Calculated properties

Crystal, Symmetry, System, Theory, Remark, Result, observed
NbTiSiGe, No. 25, -, DFT-PBEsol, doubtful, mean Fermi speed 4.504 10⁵ m/s, -
MgZnO₂, No. 122, +1% biaxial strain parallel to (100), DFT-PBEsol, -, low-frequency dielectric constant 7.5, -
Co₃Ni₂Si₁₀, No. 12, -3% strain applied along the [010] axis, DFT-PBE, -, V/N 12.8 Å^3/atom, -
antiperovskite Sc3BIn, Pm-3m, -, DFT-PBEsol, -, V/N 20.0 Å^3/atom, volume = 18.96 Å³/atom (diffraction)
Zn₂SnGeO₆, No. 146, -, DFT (LDA), -, V/N 10.4 Å^3/atom, -
Pb₂SnTiO₆, No. 25, -, MACE-MPA-0 (machine-learned potential), -, Hill-averaged shear modulus GH 33.32 GPa; Hill Young's modulus EH 86.75 GPa; Poisson's ratio (Voigt–Reuss–Hill average) 0.302; polycrystalline longitudinal elastic wave velocity vl 3.933 km/s; vt (polycrystal) 2.095 km/s; elastic Debye temperature θD 283.8 K, -
NbMo₂C₃, No. 189, 10 GPa, r2SCAN+rVV10, -, "near-Fermi-level density of states (DOS, window half-width ≈ 0.2 eV) 0.341 states/eV per atom", -
Cd₃Al₂O₆, No. 160, -, DFT (LDA), doubtful, "near-Fermi-level density of states (DOS, window half-width ≈ 0.4 eV) 0.046 states/eV per atom", -
ZrSiC₂, No. 186, -, DFT-PBEsol, -, min. optical phonon freq. at Γ (imag. as negative) 40.60 1/cm, -
In6PAs5, Cm, -1.5% biaxial strain in the (100) plane, DFT-r2SCAN, -, longest As bond length in the first coordination shell 2.637 Å; strain along the (100) plane normal 1.623 %, -
IrPd₂NiGe₂, No. 115, -, DFT-r2SCAN, -, "near-Fermi-level density of states (DOS, window half-width ≈ 0.2 eV) 0.353 states/eV per atom", -
face-centered cubic palladium, -, -1% biaxial strain parallel to (110), DFT-PBEsol, -, V/N 14.4 Å^3/atom, unstrained Pd (Fm-3m): volume = 14.71 Å³/atom (diffraction)